PET-OMat-S (machine-learned potential) run on pyrite-type OsS2 (Pa-3) finished: average volume per atom = 15.1 Å3/atom [measured: volume 14.79 Å³/atom (diffraction)]
PET-MAD-S 1.6 (machine-learned potential) run on zincite (zinc oxide) finished: average volume per atom = 11.8 Å3/atom [measured: volume 11.90 Å³/atom (298 K, diffraction)]
PET-OMat-S (machine-learned potential) run on Cd12Se9Te2S (Cm) finished: average volume per atom = 30.6 Å3/atom
PBEsol run on rock-salt indium nitride (Fm-3m) finished: average volume per atom = 12.6 Å3/atom [measured: InN (P63mc): volume 15.39 Å³/atom (diffraction)]
LDA run on Y6GaBCPb (P4mm) finished: average volume per atom = 22.7 Å3/atom
PET-OMat-S (machine-learned potential) run on TaVNbN3 (P3) finished: average volume per atom = 11.0 Å3/atom
rVV10 run on TiPBr (P3m1) finished: average volume per atom = 22.5 Å3/atom
SevenNet-0 (machine-learned potential) run on HfZrGe2O8 (I-4m2) finished: average volume per atom = 12.0 Å3/atom
r2SCAN run on In2Ga4P2SbAs3 (P1) finished: average volume per atom = 24.6 Å3/atom
PBEsol run on Si3C (R3m) finished: average volume per atom = 14.2 Å3/atom
PBE run on Ta4SiC3 (Pm-3m) finished: average volume per atom = 12.7 Å3/atom
PBE run on Cd4Te3Se (P-43m) finished: average volume per atom = 34.7 Å3/atom
PBE run on Ga5AlSb4As2 (C2) finished: average volume per atom = 27.8 Å3/atom
PBE+D3(BJ) run on ReSTe (R3m) finished: average volume per atom = 20.1 Å3/atom [measured: ReSTe (F-43m): volume 21.11 Å³/atom (296 K, diffraction)]
PET-MAD-S 1.6 (machine-learned potential) run on KRb3F2Cl2 (Pm) finished: average volume per atom = 30.6 Å3/atom
PET-MAD-S 1.6+D3(BJ) (machine-learned potential) run on Bi3SbTe6 (Pm) finished: average volume per atom = 34.5 Å3/atom